{"compound": "Mn₃Pt", "space_group": "P-4m2", "system": "biaxial ε∥ = +4.5%, (100) plane", "method": "MACE-MPA-0 (machine-learned potential)", "remark": "doubtful", "volume [Å³/atom]": 13.8, "experiment": "unstrained Mn3Pt (Pm-3m): volume = 14.08 Å³/atom (diffraction)"}
{"compound": "AgSnSb", "space_group": "P3m1", "system": "+1% biaxial strain in the (0001) plane", "method": "vdW-DF2", "volume [Å³/atom]": 30.4}
{"compound": "Mn₃Pt₇", "space_group": "C2/m", "system": "non-spin-polarized", "method": "BEEF-vdW", "density of states within about 0.4 eV of the Fermi level [states/eV per atom]": 1.673}
{"compound": "CuFeBr₂I₂", "space_group": "P1", "system": "biaxial ε∥ = -1%, (010) plane", "method": "r2SCAN+rVV10", "largest spin moment on one atom [μB]": 3.710, "energy relative to the unstrained cell [meV/atom]": 0.607, "mean in-plane stress, positive in tension [GPa]": -0.308}
{"compound": "Ag₂MnI₆", "space_group": "Fm-3m", "method": "SevenNet-l3i5 (machine-learned potential)", "remark": "without LO-TO splitting", "highest zone-center phonon frequency [cm-1]": 220}
{"compound": "In₃BN₄", "space_group": "Imm2", "method": "HSE", "calculated smallest direct gap [eV]": 0.936}
{"compound": "Sn₂Cd₃Hg₃Se₂Te₆", "space_group": "P1", "method": "MACE-MPA-0 (machine-learned potential)", "remark": "without LO-TO splitting", "highest zone-center phonon frequency [cm-1]": 151}
{"compound": "C₁₄H₁₀N₂", "space_group": "P2₁/c", "system": "under 0.5 GPa", "method": "HSE06+D3(BJ)", "volume [Å³/atom]": 8.8, "experiment": "C14H10N2 (P21/c) at ambient pressure: volume = 9.51 Å³/atom (296 K, diffraction)"}
{"compound": "BaSrTi2O6", "space_group": "R3m", "method": "SevenNet-0 (machine-learned potential)", "formation energy [eV/atom]": -3.15}
{"compound": "C₆H₄S₄", "space_group": "P2₁/c", "system": "under 4.5 GPa", "method": "r2SCAN+D3(BJ)", "hole mass (harmonic mean over directions) [m_e]": 1.454}
{"compound": "Mg₂Sc₂Pt₃", "space_group": "R-3m", "system": "biaxial ε∥ = -3%, (0001) plane", "method": "PET-OMAD-S (machine-learned potential)", "volume [Å³/atom]": 17.7}
{"compound": "CaCrBr₆", "space_group": "R-3", "method": "r2SCAN+rVV10", "calculated band gap [eV]": 0.00}